Crystal & Space group & Case & observed & Theory & Remark & Result \\
\hline
BaC2N2S2 & C2/c & neutral C vacancy, 28-atom cell & - & DFT-PBEsol & - & total magnetization of the cell 2 Bohr magnetons; maximum atom-resolved spin moment 0.650 Bohr magnetons \\
MgW & Cmmm & - & - & DFT-PBEsol & doubtful & avg. Fermi velocity v$_{F}$ 4.366 10⁵ m/s \\
HfWN$_{2}$ (hafnium tungsten nitride) & P$\bar{6}$m2, hexagonal & Mo incorporated on the W sublattice, sublattice concentration 1/9 & - & DFT-PBEsol & - & substitutional energy -0.09 eV \\
B$_{5}$N$_{2}$P$_{2}$As & Cm, monoclinic & neutral P-on-B antisite (site 3 of 5), 40-atom host supercell, chemical potentials taken from the elemental phases & - & DFT-PBE & - & formation enthalpy 1.90 eV \\
CrTaC$_{2}$ (chromium tantalum carbide) & R$\bar{3}$m, rhombohedral & (10$\bar{1}$0) surface, 3.6 Å thick & - & DFT-PBEsol & - & mean distance to the closest neighbouring atom 2.019 angstrom; separation of the film's two opposite outermost atomic planes 2.168 angstrom; shortest interatomic distance 1.950 angstrom \\
TaNbN (tantalum niobium nitride) & P3m1, trigonal & - & - & DFT-PBEsol & - & lowest zone-centre optic mode frequency (negative when imaginary) 137.1 cm⁻¹ \\
AuInTe2 & R3m & - & - & DFT-PBE & - & mean density of states in a window of roughly ±0.4 eV centred on E$_{F}$ 0.209 states/eV per atom \\
TiNbRu$_{2}$ intermetallic & Fm$\bar{3}$m, cubic & Ag incorporated on the Ru sublattice, sublattice concentration 1/16 & - & DFT-PBE & - & a-axis lattice constant 6.275 angstrom; mean dopant–neighbour distance over the 8 closest atoms 2.766 angstrom; atomic volume change ΔΩ/Ω$_{0}$ 0.915 % \\
ordered Mo$_{0.25}$W$_{0.75}$ & I4/mmm, tetragonal & Nb incorporated on the Mo sublattice, 25% Nb-doped, under +1% (001) epitaxial strain & - & DFT-PBE & - & mean density of states in a window of roughly ±0.4 eV centred on E$_{F}$ 0.469 states/eV per atom \\
Pd$_{2}$IrNiSi$_{8}$ (palladium iridium nickel silicide) & P2/m, monoclinic & - & - & PET-OMat-S (machine-learned potential) & doubtful: it relaxed to a cell whose proportions differ from the given one's by over 8% & bulk modulus K 138 GPa \\
ordered Zr$_{0.75}$Ti$_{0.25}$N & P4/mmm, tetragonal & Pb incorporated on the Zr sublattice (site 1 of 2), biaxial ε$_{∥}$ = +0.75% on (001), doping level 1/12 & - & DFT-PBEsol & - & mean density of states in a window of roughly ±0.4 eV centred on E$_{F}$ 0.388 states/eV per atom \\
Al$_{3}$GaB$_{2}$N$_{6}$ & Cm, monoclinic & neutral N vacancy (site 6 of 6), supercell of 36 atoms & - & DFT-PBEsol & - & largest displacement of a host atom 0.268 angstrom \\
ordered Ga$_{0.5}$Al$_{0.5}$As(11$\bar{2}$0) surface & P3m1, trigonal & 10.1 Å thick & - & DFT-PBEsol & doubtful: it includes the strain energy of another functional's geometry & specific surface energy 0.69 J/m2 \\
GeSi$_{3}$C$_{3}$Sn & Cm, monoclinic & P incorporated on the Si sublattice (next to 2 C), with 16.7% phosphorus & - & DFT-PBE & - & a-axis lattice constant 10.98 angstrom; lattice parameter b 3.372 angstrom; c-axis length 6.139 angstrom; mean dopant–neighbour distance over the 2 closest atoms 1.874 angstrom; atomic volume change ΔΩ/Ω$_{0}$ -0.135 % \\
ordered Mg$_{0.5}$Zn$_{0.5}$O(010) surface & Pmc2$_{1}$, orthorhombic & 5.6 Å thick & - & DFT-PBEsol & - & ionization energy 5.48 eV \\
baddeleyite (ZrO$_{2}$) & - & Cl incorporated on the O sublattice (4-fold site), sublattice concentration 1/16 & undoped ZrO2 (P21/c): band gap 5.5 eV & DFT-PBE & - & theoretical largest gap near E$_{F}$ 3.675 eV; theoretical HOMO-LUMO energy gap ΔE$_{HL}$ 0.000 eV \\
Ni$_{2}$TlS$_{2}$ (nickel thallium sulfide) & - & (101) surface slab, ~7 Å thick, outermost S replaced by O & - & DFT-PBEsol & - & net magnetic moment μ 0.11 Bohr magnetons per atom \\
Sn$_{2}$Ge$_{2}$HfSi$_{3}$O$_{16}$ & Pmm2, orthorhombic & - & - & DFT-PBEsol & - & ρ 6.296 g/cm^3; mean distance to the closest neighbouring atom 1.839 angstrom; a-axis lattice constant 6.308 angstrom; lattice parameter b 6.395 angstrom; c-axis length 5.893 angstrom; average distance d$_{avg}$ from Si to the 6 nearest atoms 1.839 angstrom \\
Hf$_{3}$ZrPt$_{4}$Ge$_{4}$ (hafnium zirconium platinum germanide) & P$\bar{4}$3m, cubic & - & - & DFT-PBEsol & - & longitudinal wave velocity of the polycrystalline aggregate 4.514 km s⁻¹; isotropic aggregate V$_{S}$ 2.309 km s⁻¹; Θ$_{D}$ (elastic) 288.4 K \\
alpha-Li$_{3}$N & - & neutral N vacancy, supercell of 32 atoms & undoped Li3N (P6/mmm): band gap 2.2 eV (300 K) & DFT-r2SCAN & - & theoretical largest gap near E$_{F}$ 0.322 eV; theoretical HOMO-LUMO energy gap ΔE$_{HL}$ 0.000 eV \\
HfTiGeSi3 & C2 & (100) surface, 4.3 Å film & - & DFT-PBE & - & mean density of states in a window of roughly ±0.2 eV centred on E$_{F}$ 0.612 states/eV per atom \\
SnGe$_{2}$SeTe$_{2}$ & Cm, monoclinic & - & - & HSE06@PBE & - & theoretical smallest direct gap 0.632 eV \\
Ga4Al2P5As & Cm & - & - & SevenNet-0 (machine-learned potential) & - & ΔH$_{f}$ -0.48 eV/atom \\
In2Ga2Se3Te & P3m1 & neutral In-on-Te antisite, 32-atom cell & - & PBE+D3 & - & maximum atom-resolved spin moment 0.152 Bohr magnetons \\